Within r²SCAN, GaVO4 (space group P-1) is found to have a shear modulus of 49 GPa and a Young's modulus of 128 GPa.
Within r2SCAN+rVV10, BaBe2As2 (space group I4/mcm, #140) is found to have a shear modulus of 31 GPa and a Young's modulus of 76 GPa.
Within r²SCAN, ordered Hf0.5Zr0.5O2 (space group P-4m2, #115) is found to have a shear modulus of 63 GPa and a Young's modulus of 171 GPa.
Within GGA-PBEsol, Zr4SnC3 (space group P63/mmc, #194) is found to have a shear modulus of 121 GPa and a Young's modulus of 294 GPa.
Ru2ZnSn (space group P63/mmc, #194) was studied in r2SCAN+rVV10, where its shear modulus equals 58 GPa and its Young's modulus equals 156 GPa.
Within r²SCAN, Ca7LaW7SbO32 (space group P-4, #81) is found to have a shear modulus of 37 GPa and a Young's modulus of 98 GPa.
Zn3Ga10Ge3P16 (space group P-43n, #218) was studied in r²SCAN, where its shear modulus equals 57 GPa and its Young's modulus equals 140 GPa.
Within r²SCAN, Zr11Rh4B25 (space group P-3m1, #164) is found to have a shear modulus of 188 GPa and a Young's modulus of 447 GPa.
Within r2SCAN+rVV10, CuInSe2 (space group P2/m, #10) is found to have a shear modulus of 15 GPa and a Young's modulus of 40 GPa. As measured, CuInSe2 (I-42d) has a shear modulus of 21.81 GPa (polycrystal, 295 K, from pulse-echo speeds of sound). As measured, CuInSe2 (chalcopyrite, I-42d) has a Young's modulus of 68.8 GPa (ultrasound).
CsK2Bi2Ta3O12 (space group C2/m, #12) was studied in r²SCAN, where its shear modulus equals 23 GPa and its Young's modulus equals 60 GPa.
Cs2RuRh3Sb4 (space group C222, #21) was studied in GGA-PBEsol, where its shear modulus equals 25 GPa and its Young's modulus equals 61 GPa.
LaSi (space group Cmcm) was studied in GGA-PBEsol, where its shear modulus equals 41 GPa and its Young's modulus equals 103 GPa.
Y3Rh2 (space group P4/mbm, #127) was studied in GGA-PBEsol, where its shear modulus equals 30 GPa and its Young's modulus equals 82 GPa.
Within r²SCAN, V5Si3 (space group I4/mcm, #140) is found to have a shear modulus of 130 GPa and a Young's modulus of 323 GPa. As measured, V5Si3 (I4/mcm) has a shear modulus of 101 GPa and a Young's modulus of 257 GPa (D8m).
Within r²SCAN, Hf5S8 (space group R-3m, #166) is found to have a shear modulus of 54 GPa and a Young's modulus of 132 GPa.
Hf2Pt2N (space group P-3m1, #164) was studied in r²SCAN, where its shear modulus equals 59 GPa and its Young's modulus equals 159 GPa.
Within r²SCAN, Na3Ga3SiSe8 (space group P4/nbm, #125) is found to have a shear modulus of 11 GPa and a Young's modulus of 29 GPa.
Ag4PbMg2SnS8 (space group P-4, #81) was studied in r2SCAN+rVV10, where its shear modulus equals 13 GPa and its Young's modulus equals 36 GPa.
Within r²SCAN, Cs5Nb12O32 (space group P2/m) is found to have a shear modulus of 23 GPa and a Young's modulus of 61 GPa.
NaSr2La5Zn16Al8 (space group P4/mmm) was studied in r2SCAN+rVV10, where its shear modulus equals 32 GPa and its Young's modulus equals 79 GPa.
MnTa2F12 (space group R-3, #148) was studied in r2SCAN+U+rVV10, where its shear modulus equals 14 GPa and its Young's modulus equals 35 GPa.
Co3Ge2Sb (space group P6/mmm) was studied in r²SCAN, where its shear modulus equals 114 GPa and its Young's modulus equals 280 GPa.
Within r²SCAN, SrIrO3 (space group Pnma, #62) is found to have a shear modulus of 32 GPa and a Young's modulus of 86 GPa.
Within GGA-PBEsol, Sr3La4Ge13 (space group Cmcm, #63) is found to have a shear modulus of 18 GPa and a Young's modulus of 50 GPa.